DFT results

Within PBE, L11 NiCu (R-3m) (at 1.5 GPa) (remark: doubtful) is found to have a magnetic moment of 0.07 μB/atom.

Within PBEsol, Ga4PAs3 (Amm2) is found to have a calculated smallest direct gap of 0.697 eV. Experimentally, Ga4PAs3 (alloy, F-43m) has a band gap of 1.72 eV (film, photoluminescence).

Al<sub>2</sub>Ga<sub>3</sub>InSb<sub>6</sub> (P3m1, No. 156) was studied in SevenNet-0 (machine-learned potential) (remark: without LO-TO splitting), where its highest zone-center phonon equals 279 cm-1.

corundum-type In2O3 (R-3c) (+4.5% shear strain between [1-100] and [0001]) was studied in PBEsol (remark: doubtful), where its mean electronic relative permittivity equals 5.162 and its long-wavelength refractive index (mean over directions) equals 2.272. In experiments on unstrained In2O3 (Ia-3), the electronic permittivity is 4.5. In experiments on unstrained In2O3 (cubic, Tl2O3 type, Ia-3), the refractive index is 2.08 (at 589.3 nm).